{"compound": "BN", "space_group": "Fmm2", "system": "sheet, 3 layers", "method": "TPSS", "valence band maximum below the vacuum level [eV]": 5.67}
{"compound": "Al₆Te₃SeS₂", "system": "free-standing 2D crystal", "method": "PBEsol", "remark": "doubtful", "valence band maximum below the vacuum level [eV]": 4.95}
{"compound": "InGa2P3", "space_group": "Cmc21", "system": "(110) surface, 3.9 Å film", "method": "HSE06@PBE", "valence band maximum below the vacuum level [eV]": 6.13}
{"compound": "(110) zincblende SiC surface", "system": "6.2 Å layer with hydrogen surface passivation", "method": "PBE", "valence band maximum below the vacuum level [eV]": 5.17}
{"compound": "monoclinic Li2ZrO3", "space_group": "C2/c", "system": "(010) surface, 4.5 Å film", "method": "PBE", "valence band maximum below the vacuum level [eV]": 4.76}
{"compound": "(110) ZrTiO₄ surface", "space_group": "C2/m", "system": "slab thickness = 7.4 Å", "method": "LDA", "valence band maximum below the vacuum level [eV]": 7.31}
{"compound": "3R-MoS₂", "system": "free-standing 2D crystal, number of layers: 2", "lab value": "MoS2 (2H monolayer, P63/mmc): ionisation energy = 6.02 eV (monolayer, UPS)", "method": "LDA", "remark": "doubtful", "valence band maximum below the vacuum level [eV]": 5.50}
{"compound": "BaSrO2", "system": "(11-20) film, about 8 Å thick ({110} on the underlying cubic axes), with Ca for the outermost Ba", "method": "PBE", "valence band maximum below the vacuum level [eV]": 3.40}
{"compound": "Janus SnSSe", "space_group": "P3m1", "system": "free-standing 2D crystal, number of layers: 4", "method": "PBE+D3(BJ)", "remark": "doubtful", "valence band maximum below the vacuum level [eV]": 5.49}
{"compound": "Ge₂BiSb₃Te₈", "space_group": "Pm", "system": "free-standing 2D crystal, thickness 1 layer", "method": "rev-vdW-DF2", "remark": "doubtful", "valence band maximum below the vacuum level [eV]": 5.32}
{"compound": "(100) Sc₅InN₆ surface", "space_group": "C2/m", "system": "slab thickness = 9.6 Å", "method": "HSE03", "valence band maximum below the vacuum level [eV]": 3.79}
{"compound": "As₂O₃", "space_group": "Fdd2", "system": "free-standing 2D crystal, number of layers: 2", "method": "r2SCAN+D3(BJ)", "valence band maximum below the vacuum level [eV]": 6.22}